Computed values

formula & symmetry & functional & remark & result & lab value \\
\hline
Ba$_2$YPaO$_6$ & R-3 & r²SCAN & - & theoretical density 6.85 g/cm3; energy of cohesion 6.80 eV atom⁻¹ & - \\
ScRu$_2$Sb & Fm-3m & r²SCAN & - & theoretical density 9.55 g/cm3; ΔE vs. competing phases -97 meV atom⁻¹; total density of states (TDOS) at E$_F$ 0.05 per eV per atom & - \\
Y3GaS6 & Cmc21 & GW (G₀W₀@r2SCAN) & - & theoretical energy gap 3.6 eV & band gap = 2.88 eV (powder, optical absorption edge) \\
ScSbO$_4$ & Cmmm & r²SCAN & - & volume 12 Å^3/atom & - \\
CaTiSiO5 & C2/c & a symmetry test for piezoelectricity & - & maximum energy harvesting figure of merit e$_{31}$,f²/ε 0.0 GPa; hydrostatic piezoelectric strain constant 0.0 pC/N; maximum shear piezoelectric coefficient 0.0 pC/N; maximum thickness-shear electromechanical coupling coefficient k² 0.0 % & - \\
MgCoRh$_2$ & Fm-3m & r²SCAN & - & formation energy -0.2 eV atom⁻¹ & - \\
BaHgS$_2$ & Pmc2$_1$ & r2SCAN+rVV10 & - & volume 28 Å^3/atom & volume = 27.86 Å³/atom (296 K, diffraction) \\
defect chalcopyrite ZnIn$_2$Se$_4$ & - & r2SCAN+rVV10 & without LO-TO splitting & ω$_{max}$(Γ) 220 1/cm & - \\
RbCaAs & P4/nmm & DD-r2SCANH with spin-orbit coupling & - & theoretical energy gap 2.7 eV & - \\
CsHI$_2$Cl$_2$ & C2/m & vdW-DF-cx & - & theoretical density 3.79 g/cm3; ΔE vs. competing phases 42 meV atom⁻¹ & - \\
Na$_2$PbF$_6$ & P-31m & r²SCAN & - & low-frequency dielectric constant 5 & - \\
BiThN & P4/nmm & r²SCAN & - & volume 25 Å^3/atom & - \\
RbCdAs$_3$O$_6$ & Ama2 & G₀W₀@r2SCAN & - & lowest direct QP gap from one-shot GW starting from r2SCAN 4.97 eV; difference between the direct and fundamental band gaps (G0W0 from r2SCAN) 0.10 eV & - \\
orthorhombic Ba$_2$SiO$_4$ & Pnma & r²SCAN & - & ion-clamped dielectric constant 3.35; lowest optical phonon frequency ω$_{opt}$(Γ) 48 1/cm; maximum zone-center phonon frequency with LO-TO splitting 979 1/cm & - \\
SrNbO$_2$N & P4mm & r²SCAN & - & formation energy -2.5 eV atom⁻¹ & - \\
trigonal Ga$_5$Sm$_3$PbO$_{14}$ & P3, No. 143 & r²SCAN & 4f levels left out & theoretical energy gap 3.1 eV & - \\